DFT results

| Compound | Symmetry | Case | observed | Theory | Remark | Heat of formation [eV atom⁻¹] |
|---|---|---|---|---|---|---|
| HfTiN | P2/m, No. 10 | - | - | r2SCAN meta-GGA | - | -1.4 |
| A15 Nb3Si | Pm-3n | - | - | r2SCAN meta-GGA | - | -0.4 |
| FeN₂ | Pnnm, No. 58 | - | - | RPA@r2SCAN | - | 0.3 |
| A15 V₃Ir | - | - | - | r2SCAN meta-GGA | - | -0.6 |
| IrGa | Pnma, No. 62 | - | IrGa (Pm-3m): formation enthalpy = -86.6 kJ/mol (298 K, direct synthesis calorimetry) | MS-B86bl | doubtful: it includes the strain energy of another functional's geometry | -0.3 |
| MgMnW₂O₈ | P1̄, No. 2 | (2+2) SL | - | HSE06 hybrid DFT | not the ground state | -2.3 |
| TaWRu4In2 | P-3m1 | 3 + 3 superlattice | - | r2SCAN+rVV10 | doubtful: it includes the strain energy of another functional's geometry | -0.2 |
| ordered CuAl₀.₅In₀.₅Br₄ | C2, No. 5 | (1+1) SL | - | revTPSS | doubtful: it includes the strain energy of another functional's geometry | -0.8 |